Computed values

According to MGGAC, AgGaO2 (silver gallium oxide) (space group P3m1, no. 156) has a hole effective mass m_h* harmonically averaged over directions of 2.891 m_e.
According to r2SCAN, strontium lanthanum silver selenide (SrLaAgSe3) (space group C2/m, no. 12) has a hole effective mass m_h* harmonically averaged over directions of 0.434 m_e.
At the r2SCAN level, tetragonal perovskite strontium hafnate (pressurized to 3 GPa) shows a hole effective mass m_h* harmonically averaged over directions of 2.224 m_e.
At the PBEsol level, potassium gold cadmium sulfide (KAuCdS2) (space group P2/c, no. 13) shows a hole effective mass m_h* harmonically averaged over directions of 0.885 m_e.
According to PBEsol, Sc3Y2Ga2N7 (space group R3m) (at 6 GPa) (remark: doubtful: the gap is so narrow that the bands may be inverted) has a hole effective mass m_h* harmonically averaged over directions of 0.566 m_e.
At the HSE06 level, NiSeO3 (nickel selenite) (space group Pnma, no. 62) (ε_biax = -3% in the (001) plane) (remark: not the ground state) shows a hole effective mass m_h* harmonically averaged over directions of 2.578 m_e, a maximum local spin moment of 1.760 Bohr magnetons, a total energy per atom referenced to zero strain of 11.71 meV per atom and a direction-averaged in-plane stress σ_ip (positive for tension) of -5.931 GPa. When unstrained NiSeO3 (Pnma) is measured, the ordered moment is 2.11 μB (for Ni, 2.3 K, neutron powder diffraction).
According to PBEsol, Li2PbGeS3Se (space group Cc, no. 9) has a hole effective mass m_h* harmonically averaged over directions of 0.612 m_e and an energy relative to the Cm ordering with 50% unlike pairs of 0.632 meV per atom.
According to optPBE-vdW, lithium calcium silver chloride (LiCa2AgCl6) (space group R3, no. 146) (biaxially strained by +2% in the (0001) plane, cell otherwise fixed) has a hole effective mass m_h* harmonically averaged over directions of 3.162 m_e, a total energy per atom referenced to zero strain of 3.227 meV per atom and a direction-averaged in-plane stress σ_ip (positive for tension) of 1.114 GPa.
According to PBEsol, Na3SiTe3 (space group C2/m, no. 12) has a hole effective mass m_h* harmonically averaged over directions of 0.805 m_e.
At the HSE06 level, CsNa2AsO4 (space group I-42m, no. 121) (remark: doubtful) shows a hole effective mass m_h* harmonically averaged over directions of 1.871 m_e.
At the vdW-DF2 level, C10H18Br2N4S2Sn (space group P-1) (-2.4% uniaxial strain along [010]) (remark: doubtful: the cells may differ in a second way, such as a distortion that only some of them made, so their differences needn't come from the stated change) shows a hole effective mass m_h* harmonically averaged over directions of 3.896 m_e.
At the r2SCAN+D3(BJ)-ATM level, C14H22CuN4 (space group P-1, no. 2) (pressurized to 1 GPa) (remark: doubtful) shows a hole effective mass m_h* harmonically averaged over directions of 6.314 m_e.
At the r2SCAN level, Zr5SSe9 (space group P3m1) shows a hole effective mass m_h* harmonically averaged over directions of 0.358 m_e.
According to r2SCAN+D3(BJ), K2SI3Br3 (space group Fmm2, no. 42) (ε_biax = +2.4% in the (001) plane) (remark: doubtful) has a hole effective mass m_h* harmonically averaged over directions of 0.856 m_e.
According to LDA, Hf2TiSiO8 (space group Cmm2, no. 35) (ε_biax = -2% in the (001) plane) has a hole effective mass m_h* harmonically averaged over directions of 2.066 m_e.
According to LDA, Kr (krypton) (space group P6_3/mmc, no. 194) (pressurized to 2 GPa) has a hole effective mass m_h* harmonically averaged over directions of 1.173 m_e.
According to mTASK, Cs2YbBrCl3 (space group Cmme, no. 67) (remark: doubtful) has a hole effective mass m_h* harmonically averaged over directions of 1.570 m_e.
At the r2SCAN level, Cs2AgCuTe2 (space group P-6m2) shows a hole effective mass m_h* harmonically averaged over directions of 0.202 m_e, a Voigt–Reuss–Hill shear modulus of 15.51 GPa, a Young's modulus (Voigt–Reuss–Hill average) of 39.16 GPa, an elastic constant C11 of 61.69 GPa and an elastic constant C12 of 27.92 GPa.
At the HLE17 level, Cd5HgS3Te3 (space group Cm) (+1.6% biaxial strain in the (001) plane, other dimensions held) shows a hole effective mass m_h* harmonically averaged over directions of 0.344 m_e.
At the r2SCAN level, Cu2HgSiSeS2Te (space group Cm, no. 8) (+1% [001] uniaxial strain) (remark: doubtful) shows a hole effective mass m_h* harmonically averaged over directions of 0.768 m_e.
At the WC level, CsIF2 (space group P63/mmc) shows a hole effective mass m_h* harmonically averaged over directions of 2.006 m_e.
According to r2SCAN, MgGeS3 (space group Pnma) has a hole effective mass m_h* harmonically averaged over directions of 0.414 m_e and a median energy of optical excitations of 3.221 eV.
According to PBEsol, Pb4SnSe2Te3 (space group Imm2, no. 44) (ε_biax = +1.5% in the (010) plane) (remark: doubtful: the gap is so narrow that the bands may be inverted) has a hole effective mass m_h* harmonically averaged over directions of 0.092 m_e.
According to mBJ, calcium magnesium oxide (Ca3MgO12) (space group C2, no. 5) has a hole effective mass m_h* harmonically averaged over directions of 3.284 m_e.